Benchmark for C12H4N4S3 (Pna21)

Volume: calculated: r2SCAN+D3(BJ) 12.2 Å³/atom | expt.: 12.41 Å³/atom (173 K, diffraction)